At the DFT-r2SCAN level, InCr2Se4 (space group Fd-3m) shows a d ln M/d ln V of 0.34 and a hydrostatic bulk modulus of 68.4 GPa.
According to DFT-r2SCAN, V4MnRu5 (space group P4/mmm) has a d ln M/d ln V of 1.91 and a hydrostatic bulk modulus of 231 GPa.
Experiment gives Fe3Al (Fm-3m) a bulk modulus of 147 GPa (sound velocities). At the DFT-r2SCAN level, triiron aluminide (Fe$_3$Al) (space group #139) shows a d ln M/d ln V of 0.77 and a hydrostatic bulk modulus of 146 GPa.
At the DFT-r2SCAN level, low-temperature phase manganese bismuth (space group #194) shows a d ln M/d ln V of 0.60 and a hydrostatic bulk modulus of 47.9 GPa.
According to DFT-r2SCAN, LaMnGe$_2$ (space group #11) has a d ln M/d ln V of 0.71 and a hydrostatic bulk modulus of 70.8 GPa.
According to DFT-r2SCAN, TiNiSi-type MnCoGe has a d ln M/d ln V of 0.23 and a hydrostatic bulk modulus of 145 GPa.
At the DFT-r2SCAN level, Er$_3$Al$_2$ (space group #136) (remark: 4f moments left out) shows a d ln M/d ln V of 0.09 and a hydrostatic bulk modulus of 65.8 GPa.
According to r2SCAN+U, Ag$_2$CuMnF$_8$ (space group #119) has a d ln M/d ln V of -0.20 and a hydrostatic bulk modulus of 58.5 GPa.
At the DFT-r2SCAN level, Ba6ZnIn (space group I4/mmm) shows a d ln M/d ln V of 2.05 and a hydrostatic bulk modulus of 12.0 GPa.
At the DFT-r2SCAN level, TaMn2Pd9 (space group P4/mmm) shows a d ln M/d ln V of 0.26 and a hydrostatic bulk modulus of 175 GPa.
At the r2SCAN+rVV10 level, BaSrCuS3 (space group Cmcm) shows a d ln M/d ln V of 10.7 and a hydrostatic bulk modulus of 34.2 GPa.
According to r2SCAN+U, Sr$_2$YCu$_2$CrO$_8$ (space group #123) has a d ln M/d ln V of 0.65 and a hydrostatic bulk modulus of 140 GPa.